DFT results

With DFT-LDA, we obtain for ZrPtS₂Se₂ (space group P-3m1) a calculated band gap of 0.00 eV.
With PBE+U, we obtain for Ag₂MnI₆O₁₈ (space group P3) an energy of formation of -0.86 eV per atom.
Calculations on a two-dimensional (2D) nanosheet of TaS₂ with PET-OMat-S (machine-learned potential) yield a lowest optical phonon at the zone centre (negative if imaginary) of 229.9 cm⁻¹.
With r2SCAN meta-GGA, we obtain for Fe₃Ni₅ (space group Pmm2) a calculated band gap of 0.00 eV.
With DFT-LDA, we obtain for Li₃SbO₄ (space group Pmn2₁) a mean electron mass of 0.52 electron masses.
With GGA-PBEsol, we obtain for YNbO4 (space group P21/c) a hole mass (harmonic mean over directions) of 4.285 m_e.
Calculations on SnSi₂CGe₂ (space group Imm2) (+1.2% biaxial strain in the (001) plane) with GGA-PBEsol yield a longest distance from Si to its first shell of neighbours of 2.363 Å and a strain normal to the (001) plane of -1.075 %.
With revTPSS, we obtain for Mg10TlAl (space group C2) (remark: doubtful: it includes the strain energy of another functional's geometry) an energy of formation of 0.00 eV per atom.
With GGA-PBE, we obtain for a two-dimensional (2D) nanosheet of ordered W₀.₅Mo₀.₅S₂ a mean distance to the nearest neighbour of 2.414 Å, a height between the outermost atoms of 3.135 Å, a lattice constant a of 3.185 Å, a lattice constant b of 5.517 Å and a mean distance from the S site to its 3 nearest neighbours of 2.416 Å.
Calculations on PbCdSSe (space group Pmm2) with GGA-PBE yield a density of states within about 0.2 eV of the Fermi level of 0.057 states/eV per atom.
Calculations on wurtzite SiC with GGA-PBEsol (remark: without LO-TO splitting) yield a top optical phonon of 824 cm⁻¹. Experimentally, SiC (3C (zinc blende), F-43m) has a highest zone-centre phonon of 797.5 cm⁻¹ (292 K, FTIR reflectance).
With MACE-MPA-0 (machine-learned potential), we obtain for VNiI2F (space group C2/m) (remark: doubtful: it relaxed to a cell whose proportions differ from the given one's by over 8%) a bulk modulus of 38 GPa.